Benchmark for Ho2Al3Si2 (C2/m)

Volume: calculated: r2SCAN 18.67 Å³/atom | expt.: 18.62 Å³/atom (diffraction)